Calculated properties

According to the RPA on formation and cohesion (on r²SCAN's orbitals), orthorhombic BaAl2Te2Se2 (space group Cccm) has a cohesive energy in the random-phase approximation of 3.81 eV per atom and a ΔEf^RPA of -1.32 eV per atom.

According to the RPA on formation and cohesion (on r²SCAN's orbitals), orthorhombic SrCaGe (space group Pnma) has a cohesive energy in the random-phase approximation of 2.98 eV per atom and a ΔEf^RPA of -0.67 eV per atom.

At the the RPA on formation and cohesion (on r²SCAN's orbitals) level, orthorhombic MoCoB (space group Pnma) shows a cohesive energy in the random-phase approximation of 5.79 eV per atom.

At the the RPA on formation and cohesion (on r²SCAN's orbitals) level, orthorhombic LiCl·H2O (space group Cmcm) shows a cohesive energy in the random-phase approximation of 3.41 eV per atom and a ΔEf^RPA of -1.47 eV per atom. When it is measured, the formation enthalpy is -712.5 kJ/mol for LiH2ClO (powder, 298.15 K, National Bureau of Standards evaluation of thermochemical measurements).

At the the RPA on formation and cohesion (on r²SCAN's orbitals) level, SrBe2N2 (space group I4/mcm) shows a cohesive energy in the random-phase approximation of 4.69 eV per atom and a ΔEf^RPA of -1.20 eV per atom.

According to the RPA on formation and cohesion (on r²SCAN's orbitals), BeSiAsP (space group Cc) has a cohesive energy in the random-phase approximation of 3.85 eV per atom.

According to the RPA on formation and cohesion (on r²SCAN's orbitals), cubic CaIn3 (space group Pm-3m) has a cohesive energy in the random-phase approximation of 2.55 eV per atom.

According to the RPA on formation and cohesion (on r²SCAN's orbitals), monoclinic C6H4BO2Br (space group C2/c) has a cohesive energy in the random-phase approximation of 4.97 eV per atom and a ΔEf^RPA of -0.43 eV per atom.